{"formula": "La2MnAgAs2O2", "sg": "P-4m2, no. 115", "xc": "r2SCAN", "ω_max [cm^-1]": 503, "centroid of the phonon DOS [cm^-1]": 187, "Debye temperature from the mean phonon frequency [K]": 358, "widest gap in the phonon density of states [cm^-1]": 40, "vibrational zero-point energy [meV/atom]": 34.7, "specific heat capacity at constant volume cV (T = 298 K) [kJ/(kg K)]": 0.294}
{"formula": "C15 SrIr2", "xc": "r2SCAN", "ω_max [cm^-1]": 188, "centroid of the phonon DOS [cm^-1]": 112, "Debye temperature from the mean phonon frequency [K]": 216, "widest gap in the phonon density of states [cm^-1]": 0, "vibrational zero-point energy [meV/atom]": 20.9, "specific heat capacity at constant volume cV (T = 298 K) [kJ/(kg K)]": 0.154, "lab value": "Debye temperature = 180 K (calorimetric, T³ term of the low-temperature heat capacity)"}
{"formula": "indium(II) sulfide", "sg": "Pnnm, no. 58", "xc": "r2SCAN", "ω_max [cm^-1]": 338, "centroid of the phonon DOS [cm^-1]": 177, "Debye temperature from the mean phonon frequency [K]": 340, "widest gap in the phonon density of states [cm^-1]": 25, "vibrational zero-point energy [meV/atom]": 32.9, "specific heat capacity at constant volume cV (T = 298 K) [kJ/(kg K)]": 0.315}
{"formula": "KFe2S3", "sg": "Cmcm, no. 63", "xc": "r2SCAN", "ω_max [cm^-1]": 418, "highest long-wavelength LO phonon frequency ωLO [cm^-1]": 415, "centroid of the phonon DOS [cm^-1]": 200, "Debye temperature from the mean phonon frequency [K]": 384, "widest gap in the phonon density of states [cm^-1]": 72, "vibrational zero-point energy [meV/atom]": 37.2}
{"formula": "calcium indium oxide", "sg": "Cmcm, no. 63", "xc": "r2SCAN", "ω_max [cm^-1]": 642, "highest long-wavelength LO phonon frequency ωLO [cm^-1]": 642, "centroid of the phonon DOS [cm^-1]": 309, "Debye temperature from the mean phonon frequency [K]": 592, "widest gap in the phonon density of states [cm^-1]": 0, "vibrational zero-point energy [meV/atom]": 57.4}
{"formula": "YInS3", "sg": "P21/m", "xc": "r2SCAN+rVV10", "ω_max [cm^-1]": 409, "highest long-wavelength LO phonon frequency ωLO [cm^-1]": 409, "centroid of the phonon DOS [cm^-1]": 190, "Debye temperature from the mean phonon frequency [K]": 365, "widest gap in the phonon density of states [cm^-1]": 0, "vibrational zero-point energy [meV/atom]": 35.4}
{"formula": "CaFeP2O7", "sg": "P-1, no. 2", "xc": "r2SCAN+U", "ω_max [cm^-1]": 1225, "highest long-wavelength LO phonon frequency ωLO [cm^-1]": 1225, "centroid of the phonon DOS [cm^-1]": 482, "Debye temperature from the mean phonon frequency [K]": 924, "widest gap in the phonon density of states [cm^-1]": 172, "vibrational zero-point energy [meV/atom]": 89.6}
{"formula": "InAlO3", "sg": "P6_3/mmc, no. 194", "xc": "r2SCAN", "ω_max [cm^-1]": 783, "centroid of the phonon DOS [cm^-1]": 407, "Debye temperature from the mean phonon frequency [K]": 781, "widest gap in the phonon density of states [cm^-1]": 0, "vibrational zero-point energy [meV/atom]": 75.7, "specific heat capacity at constant volume cV (T = 298 K) [kJ/(kg K)]": 0.472}
{"formula": "Cr2VS4", "sg": "Cm, no. 8", "xc": "r2SCAN", "ω_max [cm^-1]": 381, "highest long-wavelength LO phonon frequency ωLO [cm^-1]": 381, "centroid of the phonon DOS [cm^-1]": 249, "Debye temperature from the mean phonon frequency [K]": 477, "widest gap in the phonon density of states [cm^-1]": 0, "vibrational zero-point energy [meV/atom]": 46.3}
{"formula": "NpPS4", "sg": "I4_1/acd, no. 142", "xc": "r2SCAN", "ω_max [cm^-1]": 591, "centroid of the phonon DOS [cm^-1]": 243, "Debye temperature from the mean phonon frequency [K]": 467, "widest gap in the phonon density of states [cm^-1]": 126, "vibrational zero-point energy [meV/atom]": 45.3, "specific heat capacity at constant volume cV (T = 298 K) [kJ/(kg K)]": 0.326}
{"formula": "MgAgAs-type ErNiSb", "xc": "r2SCAN", "ω_max [cm^-1]": 195, "highest long-wavelength LO phonon frequency ωLO [cm^-1]": 194, "centroid of the phonon DOS [cm^-1]": 141, "Debye temperature from the mean phonon frequency [K]": 271, "widest gap in the phonon density of states [cm^-1]": 0, "vibrational zero-point energy [meV/atom]": 26.2}
{"formula": "In2Se2S", "sg": "I4_1md, no. 109", "xc": "r2SCAN+rVV10", "ω_max [cm^-1]": 360, "highest long-wavelength LO phonon frequency ωLO [cm^-1]": 359, "centroid of the phonon DOS [cm^-1]": 149, "Debye temperature from the mean phonon frequency [K]": 286, "widest gap in the phonon density of states [cm^-1]": 79, "vibrational zero-point energy [meV/atom]": 27.7}
{"formula": "zirconium trisulphide", "sg": "P2_1/m, no. 11", "xc": "r2SCAN+rVV10", "ω_max [cm^-1]": 544, "centroid of the phonon DOS [cm^-1]": 240, "Debye temperature from the mean phonon frequency [K]": 461, "widest gap in the phonon density of states [cm^-1]": 166, "vibrational zero-point energy [meV/atom]": 44.7, "specific heat capacity at constant volume cV (T = 298 K) [kJ/(kg K)]": 0.469}
{"formula": "magnesium germanium diarsenide", "sg": "I-42d, no. 122", "xc": "r2SCAN", "ω_max [cm^-1]": 322, "highest long-wavelength LO phonon frequency ωLO [cm^-1]": 322, "centroid of the phonon DOS [cm^-1]": 190, "Debye temperature from the mean phonon frequency [K]": 365, "widest gap in the phonon density of states [cm^-1]": 30, "vibrational zero-point energy [meV/atom]": 35.4}
{"formula": "SrAl4S7", "sg": "Pmn2_1, no. 31", "xc": "r2SCAN", "ω_max [cm^-1]": 552, "centroid of the phonon DOS [cm^-1]": 264, "Debye temperature from the mean phonon frequency [K]": 506, "widest gap in the phonon density of states [cm^-1]": 29, "vibrational zero-point energy [meV/atom]": 49.1, "specific heat capacity at constant volume cV (T = 298 K) [kJ/(kg K)]": 0.606}
{"formula": "Co2VGa", "sg": "Fm-3m, no. 225", "xc": "r2SCAN", "ω_max [cm^-1]": 302, "centroid of the phonon DOS [cm^-1]": 214, "Debye temperature from the mean phonon frequency [K]": 410, "widest gap in the phonon density of states [cm^-1]": 0, "vibrational zero-point energy [meV/atom]": 39.7, "specific heat capacity at constant volume cV (T = 298 K) [kJ/(kg K)]": 0.381}